We ran rVV10 on InSe in #12 (-1.5% axial strain in the [001] direction) (remark: doubtful: it relaxed to a cell whose proportions differ from the given one's by over 8%) and found that its energy relative to the unstrained structure is 0.224 meV/atom and its σ (uniaxial, tension positive) is -0.175 GPa. When SrSn₃Te₃Se in #38 is calculated with MS-PBEl, the atomic volume is 32.6 Å³ per atom. When Rb₃AuI₂ in #139 is calculated with HISS+SOC, the lowest Γ-point phonon frequency excluding acoustic modes (imaginary reported as negative) is 18.88 cm^-1. When Ag2CdVTe4 in I-42m is calculated with HSE06, the atomic volume is 32.3 Å³ per atom. When CaLaAsS in R3m is calculated with r²SCAN+D3(BJ), the atomic volume is 26.4 Å³ per atom. We ran HSE06 on SrAlSi in #63 (remark: doubtful: it includes the strain energy of another functional's geometry) and found that its formation energy from the elements is -0.25 eV per atom. When delafossite AgInO2 in R-3m (+1% uniaxial strain along [11-20]) is calculated with SOGGA, the atomic volume is 14.6 Å³ per atom. Measurements on unstrained AgInO2 (R-3m) find a volume of 14.63 Å³/atom (diffraction). We ran LDA on GaIn₃As₂PSb in #8 and found that its Hill shear modulus is 29.80 GPa, its E_VRH is 76.80 GPa, its ν (Hill average) is 0.288, its Vickers hardness H_V from an empirical formula is 4.500 GPa, its longitudinal sound velocity v_l (polycrystalline) is 4.260 km/s and its isotropic aggregate V_S is 2.323 km/s. When MgHg3ZnTe5 in R3m (at 1.5 GPa) is calculated with r²SCAN+D3(BJ)-ATM, the atomic volume is 32.2 Å³ per atom. We ran MACE-MPA-0 (machine-learned potential) on K₂AcScSe₄ in #10 and found that its bulk modulus is 33 GPa. When LaNiCuGa in #160 (+1.5% axial strain in the [11̄00] direction) is calculated with HSE03, the average DOS within approximately ±0.2 eV of the Fermi level is 0.633 states/eV per atom, the average v_F is 4.312 10⁵ m/s, the energy relative to the unstrained structure is 1.091 meV/atom and the σ (uniaxial, tension positive) is 1.280 GPa. We ran HSE06 on zinc blende ZnS (+1% axial strain in the [110] direction) and found that its calculated smallest valence-to-conduction band gap at the same k-point is 3.350 eV. In the lab, unstrained ZnS (zinc blende, F-43m) shows a band gap of 3.68 eV (direct, bulk). When PoTeSe4 in C2 is calculated with LDA (remark: doubtful: it relaxed to a cell whose proportions differ from the given one's by over 8%), the atomic volume is 26.3 Å³ per atom. When K₂CuIrH₆ in #164 (+0.5% (0001) biaxial strain) is calculated with GW (G0W0@r²SCAN), the calculated smallest valence-to-conduction band gap at the same k-point is 3.308 eV. When post-perovskite MgGeO₃ (+2% (010) biaxial strain) is calculated with rigid-ion Morse (force field), the atomic volume is 9.7 Å³ per atom. As measured, unstrained MgGeO3 (C2/c) has a volume of 10.88 Å³/atom (293 K, diffraction). When MoPt in #187 is calculated with PBEsol+DMFT, the calculated band gap is 0.00 eV. We ran PET-OMat-S (machine-learned potential) on In₄AlP₄Bi in #44 and found that its atomic volume is 27.5 Å³ per atom. When BeZn₃S₃Te in #156 is calculated with PET-MAD-S 1.6 (machine-learned potential), the lowest Γ-point phonon frequency excluding acoustic modes (imaginary reported as negative) is 44.41 cm^-1. When NaLiSn₂Br₆ in #146 is calculated with r2SCAN (remark: without LO-TO splitting), the highest-frequency Γ mode without LO–TO splitting is 216 cm^-1. When WHf3Se8 in P-6m2 is calculated with r²SCAN+rVV10, the average DOS within approximately ±0.4 eV of the Fermi level is 0.208 states/eV per atom. When LaAgGa2 in R-3m is calculated with PBEsol, the lowest Γ-point phonon frequency excluding acoustic modes (imaginary reported as negative) is 89.28 cm^-1. When InScGe2O7 in C2 (on the lattice of YScGe2O7) is calculated with r2SCAN (remark: without LO-TO splitting), the highest-frequency Γ mode without LO–TO splitting is 982 cm^-1. We ran r²SCAN+D3(BJ) on Cd₂Sc₃InO₈ in #166 (-3.6% (0001) biaxial strain, out-of-plane dimension fixed) (remark: without LO-TO splitting) and found that its highest-frequency Γ mode without LO–TO splitting is 700 cm^-1. We ran r²SCAN+rVV10 on YSi₂NbO₈ in #82 and found that its directional harmonic mean hole mass ⟨1/m_h*⟩⁻¹ is 1.560 m0. When TaCrC in P3m1 is calculated with HSE06 (remark: doubtful: the cells may be in different spin or electronic states, so their differences needn't come from the stated change; without LO-TO splitting), the highest-frequency Γ mode without LO–TO splitting is 690 cm^-1. When Nb₂Cr₃Co in #166 is calculated with r²SCAN-L, the average DOS within approximately ±0.2 eV of the Fermi level is 1.571 states/eV per atom. When Y2O2Te in I4/mmm (at 5 GPa) is calculated with DD-RSH-CAM, the calculated band gap is 1.93 eV. We ran HSE06+D3 on HfS₂ in #166 (-1% axial strain in the [0001] direction) and found that its cell parameter a is 3.619 Å, its c is 18.23 Å, its density is 5.846 g/cm3, its mean nearest-neighbor separation is 2.532 Å, its smallest first-neighbour distance of sulfur is 2.532 Å and its longest S–X distance (X = first-shell neighbor) is 2.532 Å. Experiment gives unstrained HfS2 (P-3m1) a density of 6.03 g/cm³. When HfNi₂Si₂ in #139 (under 10 GPa pressure) is calculated with SevenNet-0 (machine-learned potential), the lowest Γ-point phonon frequency excluding acoustic modes (imaginary reported as negative) is 110.0 cm^-1. When MgAlB₄ in #71 is calculated with PBEsol+D3, the calculated band gap is 0.00 eV. When MgAlB4 (phase not stated) is measured, the band gap is 0 eV (a metal, no gap). We ran HSE06 on In₃Ga in #221 (at the lattice parameters of Mg₃Ga) and found that its average DOS within approximately ±0.2 eV of the Fermi level is 0.348 states/eV per atom and its average v_F is 15.39 10⁵ m/s. When FeSi-type RuSi in P213 (-3% biaxial strain in the (111) plane, other dimensions held) is calculated with r2SCAN, the lowest Γ-point phonon frequency excluding acoustic modes (imaginary reported as negative) is 176.5 cm^-1.